When orthorhombic Bi₂Ge₂Y₅ in Cmce is calculated with r²SCAN+rVV10, from the Fermi surface, the mean plasma frequency is 1.76 eV. When the (101) surface of Li2CdI4 in I-42m is calculated with r²SCAN+rVV10, the surface energy is 0.20 J/m2. We ran r²SCAN+rVV10 on monoclinic ordered Sn₀.₅Si₀.₅Te(010) in Pm and found that its surface energy is 0.35 J/m2. We ran r²SCAN+U on Co2P3O10 in P-1 and found that its computed least direct gap is 0.54 eV. We ran Meep, on r²SCAN on orthorhombic Ba₂YCu₄O₈ (Y-124) in Cmmm and found that its wire-grid extinction ratio at 365 nm is 3.9 dB and its wire-grid transmittance at 365 nm is 68 %. When orthorhombic Ga₃Nd₂Zn₂ in Cmcm is calculated with phonons alone in r²SCAN, at 300 K, the mean free path of electrons at 300 K in r2SCAN, with any correction for spin-orbit coupling is 6.0 nm and the phonon-limited resistivity at 300 K is 54.29 μΩ cm. We ran HSE06 hybrid DFT on monoclinic Ag₂S₃ in C2/c (remark: without LO-TO splitting) and found that its highest zone-center phonon frequency is 493 cm-1. We ran the Bethe-Salpeter equation (on r²SCAN's bands) on portlandite hydrated lime and found that its binding energy of the lowest singlet exciton by the Bethe-Salpeter equation is 0.948 eV, its height of the lowest singlet exciton above the lowest triplet is 205.2 meV, its best-polarised oscillator strength of the first bright exciton is 7.9 per nm³, its total oscillator strength of the first bright exciton is 5.25 per nm³, its separation of the lowest singlet from the first that isn't dark is 0.000 meV and its height of the first bright exciton above the lowest singlet is 0.000 meV. When L12 Fe₃Pt is calculated with r2SCAN meta-GGA, the density is 11.46 g/cm³, the energy above competing phases is 52 meV/atom, the cohesive energy is 5.07 eV/atom and the states at Fermi level is 0.93 per eV per atom. We ran Meep, on r²SCAN on antiperovskite Mn₃NPt in Pm3̄m and found that its wire-grid extinction ratio at 193 nm is 16.3 dB and its wire-grid transmittance at 193 nm is 27 %. We ran r²SCAN+rVV10 on rhombohedral NaBS₂ (sodium metathioborate) in R3̄c and found that its volume is 19.9 Å³/atom. Measurements on it find a volume of 20.65 Å³/atom (diffraction). When BeCdPb2As4 in I-42m is calculated with r²SCAN+rVV10, the density is 6.66 g/cm³, the energy above competing phases is 117 meV/atom, the cohesive energy is 3.01 eV/atom and the states at Fermi level is 0.05 per eV per atom. We ran DD-RSH-CAM with spin-orbit coupling on cubic ordered CdTe₀.₂₅Se₀.₇₅ in P4̄3m and found that its computed band gap is 1.65 eV. We ran HSE06, of the electrons alone, at long wavelengths on orthorhombic Al₂Mo₃O₁₂ (aluminum molybdate) in Pbcn and found that its birefringence is 0.019 and its refractive index is 1.699. When the (001) surface of Li3Zn3Ti6O16 in P21 is calculated with r2SCAN meta-GGA, the ionization energy is 3.46 eV. When tetragonal CuGaS₄Zn₂ in I4̄2m is calculated with r²SCAN+rVV10, the lattice thermal conductivity in its best direction at 300 K by the Boltzmann equation in r2SCAN is 18.29 W/(m K). When tetragonal NiO₄Ta in I4₁md is calculated with Boltzmann equation in r²SCAN+U, the share of the lattice thermal conductivity that is tunnelling between modes at 300 K by the Boltzmann equation in r2SCAN+U is 4.71 % and the mean width of the phonons, as a share of their frequency, at 300 K by the Boltzmann equation in r2SCAN+U is 1.77 %. When tetragonal As₂CuGa₃Se₂ in P4̄m2 is calculated with r²SCAN+rVV10, the formation energy is -0.49 eV/atom. When the (11-20) surface of C5N4 in R3c is calculated with r2SCAN meta-GGA, the surface energy is 0.08 J/m2. We ran r2SCAN meta-GGA on AlC₃Ta₄ MAX phase and found that its mean ε2 of the transitions between bands from 800 to 2500 nm is 20.6, its mean absorption of a small sphere in water from 700 to 1350 nm is 3.7 μm² per μm³ and its mean absorption of a small sphere in water from 400 to 700 nm is 10.3 μm² per μm³. When hexagonal BiIn₂ in P6₃/mmc is calculated with r²SCAN+rVV10, from the Fermi surface, the mean plasma frequency is 6.41 eV. We ran optB86b-vdW on orthorhombic AuCaIn₂ in Cmcm and found that its formation energy is -0.56 eV/atom. We ran r2SCAN meta-GGA on orthorhombic GePtZn(201) in Pnma and found that its work function is 4.65 eV. When orthorhombic Cd₄Na₃(110) in Immm is calculated with r²SCAN+rVV10, the work function is 2.95 eV. When delta′-strontium metasilicate is calculated with r2SCAN meta-GGA, the bulk modulus is 86 GPa. Measurements on SrSiO3 (Pm-3m) find a bulk modulus of 211 GPa (diamond-anvil cell P-V data). When the (111) surface of CsCrN2 in Fd-3m is calculated with r2SCAN meta-GGA, the work function is 1.86 eV. We ran r²SCAN+rVV10 on hexagonal CoSb₃Th₅ in P6₃/mcm and found that its bulk modulus is 87 GPa. When clinopyroxene zinc metasilicate is calculated with r2SCAN meta-GGA, the lattice thermal conductivity in its best direction at 300 K by the Boltzmann equation in r2SCAN is 5.61 W/(m K). We ran r2SCAN meta-GGA on tetragonal O₁₀Sr₄V₃(001) in I4/mmm and found that its surface energy is 0.71 J/m2. When tetragonal As₃GeZr₂ in P4̄m2 is calculated with vdW-DF-cx, the computed band gap is 0.00 eV. We ran r2SCAN meta-GGA on Ti2Nb5Mo4 in C2/m and found that its density is 8.49 g/cm³, its energy above competing phases is 31 meV/atom, its cohesive energy is 5.90 eV/atom and its states at Fermi level is 1.08 per eV per atom. We ran r²SCAN+rVV10 on trigonal Bi₄In₂S₉ in P3̄c1 and found that its lattice thermal conductivity in its best direction at 300 K by the Boltzmann equation in r2SCAN is 1.43 W/(m K).